Computed values

Compound; Symmetry; Method; Remark; Highest zone-center phonon [cm⁻¹]; experiment
MgZnS2; Pna21; HSEsol; without LO-TO splitting; 367; -
rhombohedral Ba3La4O9; R3; r2SCAN; without LO-TO splitting; 595; -
monoclinic LaAs2; P2_1/c; HSE06; without LO-TO splitting; 236; -
NaGaO2; R-3m; r2SCANh; without LO-TO splitting; 593; -
monoclinic K2CdSnO4; C2; r2SCAN; without LO-TO splitting; 664; -
Li3PrS3; R-3; r2SCAN; without LO-TO splitting; 409; -
rhombohedral LaPaS4; R-3m; r2SCANh; without LO-TO splitting; 336; -
Mg2Hg2TeSe3; C2; HSEsol; without LO-TO splitting; 291; -
tetragonal Ba3SiO5; I4/mcm; HSE06; without LO-TO splitting; 905; -
tetragonal Cs5Te3; I4/m; HSEsol; without LO-TO splitting; 180; -
trigonal Al4V2O9; P-3c1; r2SCAN+U; without LO-TO splitting; 813; -
monoclinic ZnScGaO4; P2/m; r2SCAN; without LO-TO splitting; 668; -
Ag2CdGeS4; Pmn21; r2SCAN; without LO-TO splitting; 383; -
tetragonal Sr2OTe; P4/nmm; HSEsol; without LO-TO splitting; 374; -
monoclinic BaY2Si3O10; P2_1/m; PBE0; without LO-TO splitting; 1072; -
NiAs-type BaO; P63/mmc; r2SCAN0; without LO-TO splitting; 448; BaO (Fm-3m): highest zone-centre phonon 146 cm⁻¹ (infrared TO mode)